First-principles data

formula; symmetry; functional; remark; top optical phonon [cm⁻¹]; experiment
triclinic CuC3NH4I; P-1; r2SCAN+rVV10; without LO-TO splitting; 3163; -
NiAs-type scandium monotelluride; -; r2SCAN+rVV10; without LO-TO splitting; 219; -
β-cobalt orthosilicate; -; r2SCAN+U; without LO-TO splitting; 914; Co2SiO4 (Fd-3m): highest zone-centre phonon 838 cm⁻¹ (Raman)
monoclinic RuAsP; P2/m; r²SCAN; without LO-TO splitting; 444; -
orthorhombic Fe2YBaO5; Pmma; r2SCAN+U; "has imaginary modes; without LO-TO splitting"; 638; -
monoclinic AlPd2Ca2; C2/c; r²SCAN; without LO-TO splitting; 328; -
orthorhombic La3SbS6; Cmc21; r2SCAN+rVV10; "has imaginary modes; without LO-TO splitting"; 321; -
monoclinic SrLiSbS3; P21/c; r²SCAN; without LO-TO splitting; 344; -